In experiments on CsO8Te3Y (R-3), a = 7.377, c = 28.933 Å (298 K, diffraction). We ran revTPSS on CsO<sub>8</sub>Te<sub>3</sub>Y [R-3] and found that its a is 7.329 angstrom and its lattice parameter c is 29.170 angstrom. We ran PBE+U on hexagonal Ni<sub>2</sub>P and found that its net magnetic moment μ is 0.12 μB per atom. When Cl7Nb3Se5 (P21/m) is measured, the band gap is 1.49 eV (monoclinic, 300 K). We ran GLLB-SC on Cl<sub>7</sub>Nb<sub>3</sub>Se<sub>5</sub> [P2<sub>1</sub>/m] (on the r2SCAN+rVV10 structure) and found that its theoretical electronic band gap is 1.81 eV. Experimentally, BrNa (Fm-3m) has a zone-centre TO phonon of 134 cm⁻¹ (infrared reflectivity oscillator fit). We ran rev-vdW-DF2 on rocksalt BrNa [Fm-3m] and found that its Γ-point TO mode frequency is 139 cm-1. Experimentally, BaS5Sn2 (orthorhombic) has a band gap of 2.35 eV (single crystal, approximate value). We ran r2SCANh on BaS<sub>5</sub>Sn<sub>2</sub> [Pccn] (on the r2SCAN+rVV10 structure) and found that its theoretical electronic band gap is 2.55 eV. We ran BEEF-vdW on calcite CCaO<sub>3</sub> [R-3c] and found that its theoretical electronic band gap is 5.23 eV. When Pd2Ga (Pnma) is measured, the formation enthalpy is -193 kJ/mol (give or take 0.021, by high-temperature direct synthesis calorimetry). When Pd2Ga [Pnma] is calculated with MACE-MPA-0 (a learned potential that was trained on PBE), at its own relaxed structure and not DFT's, the ΔH<sub>f</sub> is -0.64 eV/atom. We ran vdW-DF3-opt2 on UB2 [P6/mmm] and found that its m<sub>spin</sub>(U) is 0.00 Bohr magnetons. As measured, B2S3 (P21/c) has a formation enthalpy of -60.3 kcal/mol (298.15 K, crystalline). When monoclinic B<sub>2</sub>S<sub>3</sub> [P2<sub>1</sub>/c] is calculated with HSE06+D3, the ΔH<sub>f</sub> is -0.45 eV/atom. Experiment gives AsO4Y (I41/amd) a volume of 12.40 Å³/atom (diffraction). When chernovite-(Y) (AsO<sub>4</sub>Y) is calculated with B3LYP, the cell volume per atom is 13.4 Å3/atom. When thenardite-type Cd<sub>2</sub>O<sub>4</sub>Si is calculated with RPBE, the cell volume per atom is 13.6 Å3/atom. In the lab, Cr2N (P-31m) shows a formation enthalpy of -125.52 kJ/mol (single crystal, 298.15 K, adopted from combustion calorimetry and nitrogen equilibrium pressures). We ran revPBE on Cr<sub>2</sub>N [P-31m] and found that its ΔH<sub>f</sub> is -0.29 eV/atom. When GaLaO3 (Pnma) is measured, a = 5.49, b = 7.771, c = 5.523 Å (diffraction, on the paper's own axes). When orthorhombic perovskite GaLaO<sub>3</sub> is calculated with optB86b-vdW, the a is 5.530 angstrom, the lattice parameter b is 7.820 angstrom and the lattice parameter c is 5.534 angstrom. As measured, Al3U (Pm-3m) has a volume of 19.23 Å³/atom (diffraction). When Al<sub>3</sub>U [Pm-3m] is calculated with r2SCAN+D4, the cell volume per atom is 19.5 Å3/atom. As measured, CdSiP2 (I-42d) has a band gap of 2.2 eV. When CdSiP2 [I-42d] is calculated with PBE, the theoretical electronic band gap is 1.42 eV. In experiments on BrK (Fm-3m), the static permittivity is 4.78 (bulk). We ran PBE+D3 on NaCl-type BrK and found that its static ε<sub>r</sub> is 5.0. Experiment gives I4SeTl6 (P4/mnc) a formation enthalpy of -609.7 kJ/mol (298 K, EMF). We ran vdW-DF2 on I<sub>4</sub>SeTl<sub>6</sub> [P4/mnc] and found that its ΔH<sub>f</sub> is -0.69 eV/atom. In experiments on TiNi (P21/m), the volume is 13.68 Å³/atom (diffraction). When B2 TiNi [Pm-3m] is calculated with MS2, the cell volume per atom is 13.3 Å3/atom. In the lab, K4Nb6O17 (Pna21) shows a volume of 15.55 Å³/atom (diffraction). We ran r2SCAN+D4 on K<sub>4</sub>Nb<sub>6</sub>O<sub>17</sub> [Pna2<sub>1</sub>] and found that its cell volume per atom is 15.4 Å3/atom. As measured, SrS (Fm-3m) has an electronic permittivity of 4.36 (rock-salt). When rock-salt SrS [Fm-3m] is calculated with HSE06+D3, the electronic part of the relative permittivity (ε<sub>el</sub>) is 4.28. When β-Bi<sub>2</sub>Mo<sub>2</sub>O<sub>9</sub> is calculated with HSEsol (remark: of the electrons alone, at long wavelengths), the refractive index (RI) is 2.17 and the birefringence Δn is 0.0419. In the lab, Cu3SbSe4 (I-42m) shows a formation enthalpy of -178 kJ/mol (at 298 K, by electromotive force measurements). We ran vdW-DF3-opt2 on Cu3SbSe4 [I-42m] and found that its ΔH<sub>f</sub> is -0.15 eV/atom. When delta-S<sub>3</sub>Y<sub>2</sub> is calculated with rVV10, the a is 10.235 angstrom, the lattice parameter b is 4.044 angstrom, the lattice parameter c is 17.747 angstrom and the interaxial angle β is 98.58 degrees. Experiment gives As2SnZn (I-42d) a = 5.851, c = 11.704 Å (chalcopyrite, 298 K). When chalcopyrite As<sub>2</sub>SnZn is calculated with BEEF-vdW, the a is 5.984 angstrom and the lattice parameter c is 12.008 angstrom.